Simulation summary

- CdZr2NiIn (Cmmm, orthorhombic): DFT (PBE) volume per atom 19.9 Å³/atom
- lithium calcium germanate (I-42m, tetragonal), under biaxial strain of -0.5% in the (001) plane: r2SCAN+rVV10 volume per atom 10.7 Å³/atom [measured: unstrained Li2CaGeO4 (I-42m): volume 10.89 Å³/atom (diffraction)]
- TiSi2O6 (C222, orthorhombic), -1% [100] uniaxial strain: rigid-ion Morse (force field) volume per atom 15.5 Å³/atom
- Ga5AlN6 (Cm, monoclinic), under biaxial strain of +1.2% in the (001) plane: PET-OMAD-S (machine-learned potential) volume per atom 11.4 Å³/atom
- Sr2Cl2BrI (R3m, rhombohedral), under biaxial strain of +1.2% in the (0001) plane: PET-MAD-S 1.6+D3(BJ) (machine-learned potential) volume per atom 33.8 Å³/atom
- D022 tantalum trialuminide (I4/mmm, tetragonal): DFT (PBE) volume per atom 16.0 Å³/atom [measured: volume 15.75 Å³/atom (293 K, diffraction)]
- LaYTa2O8 (P2, monoclinic), -0.8% [001] uniaxial strain: SevenNet-l3i5+D3(BJ) (machine-learned potential) volume per atom 13.1 Å³/atom
- cuprite (dicopper oxide): PET-OMAD-S (machine-learned potential) volume per atom 12.6 Å³/atom [measured: volume 12.97 Å³/atom (diffraction)]
- In3GaTe4 (I422, tetragonal), under biaxial strain of +4.5% in the (001) plane: PET-MAD-S 1.6 (machine-learned potential) volume per atom 34.3 Å³/atom
- MnFe3 (P2/m, monoclinic): MEAM (force field) volume per atom 11.9 Å³/atom
- WSSe (Cm, monoclinic): PET-OMAD-S+D3(BJ) (machine-learned potential) volume per atom 17.7 Å³/atom
- Nb3V2CN4 (Amm2, orthorhombic): r2SCAN meta-GGA volume per atom 10.1 Å³/atom
- Ge3Si3N8 (Pm, monoclinic): DFT-LDA volume per atom 11.3 Å³/atom
- WCo2Al (Fm-3m, cubic), non-spin-polarized: DFT (PBEsol) volume per atom 12.3 Å³/atom
- NbMo3S8 (Pmm2, orthorhombic), under biaxial strain of -2.4% in the (010) plane: GFN1-xTB (tight binding) (remark: doubtful: it relaxed to a cell whose proportions differ from the given one's by over 8%) volume per atom 16.6 Å³/atom
- SnSi3C4 (P3m1, trigonal), under biaxial strain of +3% in the (0001) plane: PET-OMAD-S (machine-learned potential) volume per atom 12.3 Å³/atom